Calculated properties

LDA run on GaAl2N2P [Cm] (remark: doubtful: the gap is so narrow that the bands may be crossed or inverted) finished: calculated smallest direct gap = 0.057 eV
HSE06 run on GaAl2PAs2 [I-4m2], biaxially strained by +1.2% in the (001) plane finished: calculated smallest direct gap = 2.076 eV
HSE06 run on Sc3YO6 [R-3] finished: calculated smallest direct gap = 5.907 eV
HSE06 run on CsRbAl2S4 [C2], -3% strain along the [010] axis, no transverse cell relaxation finished: calculated smallest direct gap = 4.555 eV
HSE06 run on Zr4Fe2Pd2Bi3Sb [C2], in the Zr4Fe2Ni2Bi3Sb lattice finished: calculated smallest direct gap = 1.463 eV
HISS+SOC run on InGa3Al2Sb6 [Cm] finished: calculated smallest direct gap = 0.953 eV
GW (G0W0 from r²SCAN) run on C40 chromium disilicide finished: calculated smallest direct gap = 0.813 eV; vs experiment: smallest direct gap = 0.67 eV (optical absorption)
DD-RSH-CAM run on Ba4SiGeS4Se4 [Pm], uniaxial strain ε = +1.5% along [010] finished: calculated smallest direct gap = 3.909 eV
HSE06 run on Ag2InScO4 [P-3m1] finished: calculated smallest direct gap = 3.110 eV
MS-PBEl run on lithium azide [R-3m] finished: calculated smallest direct gap = 4.586 eV
SCAN+rVV10 run on SrFI [P4/nmm] finished: calculated smallest direct gap = 4.960 eV
HSE06 run on Rb2HgSe2 [I4/mmm], in the K2HgSe2 lattice finished: calculated smallest direct gap = 2.610 eV
DSH run on 3R-tungsten disulfide [R3m], uniaxial strain ε = +2.4% along [11-20] finished: calculated smallest direct gap = 2.244 eV; vs experiment: unstrained WS2 (3R, R3m): smallest direct gap = 2.06 eV (77 K, A exciton transition energy, exciton binding not added)
HSE06 run on InGa6P7 [R3m], +2% biaxial strain in the (0001) plane, other dimensions held finished: calculated smallest direct gap = 1.834 eV, strain-induced change in total energy = 10.55 meV/atom, direction-averaged in-plane stress σip (positive for tension) = 3.824 GPa
HSE06 run on KLaTi2O6 [P4/mmm] finished: calculated smallest direct gap = 3.560 eV
HSEsol run on YTeI [P4/nmm] finished: calculated smallest direct gap = 1.728 eV
DD-RSH-CAM run on In2Sb2S3Se3 [R3m] finished: calculated smallest direct gap = 1.415 eV
DSH run on CdHgZn2Te4 [P3m1] finished: calculated smallest direct gap = 1.392 eV
r²SCAN+rVV10 run on Mg2HgZn5S8 [P3m1] finished: calculated smallest direct gap = 1.554 eV
LDA run on ZrTe2S6 [C2/m], biaxially strained by -3% in the (001) plane finished: calculated smallest direct gap = 0.832 eV
HLE17 run on ZnTe [P6422], +6.75% shear strain between [0001] and [1-100] finished: calculated smallest direct gap = 0.851 eV; vs experiment: unstrained ZnTe (cubic, F-43m): band gap = 2.26 eV (300 K)
HSE06 run on CsKLi2Te2 [P-3m1] finished: calculated smallest direct gap = 3.324 eV
HSEsol run on Ga3Al2AsSb4 [Imm2] finished: calculated smallest direct gap = 0.939 eV
HSE06 run on Rb2H2Te [C2/c], +1.6% biaxial (100) strain at constant perpendicular cell length finished: calculated smallest direct gap = 3.836 eV
r2SCAN run on Sn2GeSe3 [P3m1] finished: calculated smallest direct gap = 0.371 eV
DD-r²SCANH run on cubic potassium tantalate, biaxially strained by -0.75% in the (110) plane finished: calculated smallest direct gap = 4.638 eV; vs experiment: unstrained KTaO3 (Pm-3m): smallest direct gap = 4.35 eV (single crystal, spectroscopic ellipsometry)
r2SCAN run on SnHf3O8 [Immm] finished: calculated smallest direct gap = 3.413 eV
PBEsol+SOC run on Mg4HgSe2Te3 [Imm2] finished: calculated smallest direct gap = 0.863 eV
GLLB-SC run on fluorite-type SrCl2 [Fm-3m] finished: calculated smallest direct gap = 9.553 eV; vs experiment: band gap = 7.5 eV (Cl K and L2)
MGGAC run on NiAs-type barium oxide [P63/mmc], biaxially strained by -2% in the (11-20) plane finished: calculated smallest direct gap = 3.028 eV; vs experiment: unstrained BaO (NaCl type, Fm-3m): smallest direct gap = 3.98 eV (single crystal, 2 K, direct gap at X point)
HSE06 run on Al4BP5 [R3m], in the Al4BAs5 lattice finished: calculated smallest direct gap = 1.512 eV
r²SCAN+rVV10 run on Cd2Zn2STe3 [Pm], in the Hg2Zn2STe3 lattice finished: calculated smallest direct gap = 0.369 eV